{"compound": "Cd3HgTe6Zn2", "space_group": "#156", "system": "pressurized to 1 GPa", "method": "DFT (r2SCAN)", "frequency of the lowest Γ-point optical mode (negative values denote imaginary frequencies) [cm^-1]": 16.12}
{"compound": "digallium trisulfide", "space_group": "#44", "system": "(001) biaxial strain, ε = +1%", "observed": "unstrained Ga2S3 (Cc): volume = 21.34 Å³/atom (294 K, diffraction)", "method": "DFT (PBEsol)", "atomic volume [Å³ per atom]": 21.4}
{"compound": "S2Se2WZr", "space_group": "#156", "system": "(0001) biaxial strain, ε = +1.6%", "method": "BEEF-vdW", "DOS near EF (about ±0.2 eV) [states/eV per atom]": 0.315, "E_strained − E_unstrained [meV per atom]": 6.495, "half-trace of the in-plane stress tensor (compression negative) [GPa]": 2.780}
{"compound": "BeMgO4Zn2", "space_group": "#121", "method": "DFT (LDA)", "remark": "doubtful: it includes the strain energy of another functional's geometry", "formation enthalpy [eV/atom]": -2.30}
{"compound": "SrCr2C2", "space_group": "I4/mmm", "system": "+0.5% biaxial strain in the (001) plane", "method": "PET-OMat-S (machine-learned potential)", "atomic volume [Å³ per atom]": 14.3}
{"compound": "NbCuNi6", "space_group": "Cmmm", "system": "at 8 GPa", "method": "DFT (PBEsol)", "DOS near EF (about ±0.2 eV) [states/eV per atom]": 1.027}
{"compound": "Se6Ti2V", "space_group": "#148", "method": "HSE06+D3(BJ)", "formation enthalpy [eV/atom]": -1.14}
{"compound": "Al3Si2Sr3Zn", "space_group": "#189", "method": "DFT (r2SCAN)", "ρ(300 K) [μΩ cm]": 105.0}
{"compound": "SrAl2P2", "space_group": "P63/mmc", "method": "GW (G0W0 from r2SCAN)", "calculated band-gap energy [eV]": 0.92}
{"compound": "Pb3Si2Sn3", "space_group": "#156", "method": "DFT (LDA)", "compression modulus [GPa]": 48}
{"compound": "TaPt8", "space_group": "I4/mmm", "system": "-0.8% uniaxial strain along [100]", "method": "PET-OMat-S (machine-learned potential)", "atomic volume [Å³ per atom]": 15.7}
{"compound": "Ca2Ge5Mg2Si", "space_group": "#6", "method": "DFT (PBEsol)", "DOS near EF (about ±0.4 eV) [states/eV per atom]": 0.278, "maximum phonon frequency at Γ (simulation cell) [cm^-1]": 347.4, "E_mix (ref. CaMgSi3 and CaMgGe3, both Pmn21) [meV per atom]": -15.19}
{"compound": "NbIrTiAl", "space_group": "F-43m", "system": "on the lattice of NbIrCuAl", "method": "DFT (LDA)", "total magnetic moment per atom [μB/atom]": 0.20}
{"compound": "AlCuGaZn", "space_group": "#67", "method": "DFT (PBEsol)", "remark": "without LO-TO splitting", "highest optical phonon frequency at Γ [cm^-1]": 296}
{"compound": "Ca3AuN", "space_group": "Pm-3m", "method": "HSE12s", "calculated band-gap energy [eV]": 0.00}
{"compound": "B2PSb", "space_group": "#160", "method": "MACE-MPA-0+D3(BJ) (machine-learned potential)", "formation enthalpy [eV/atom]": 0.14}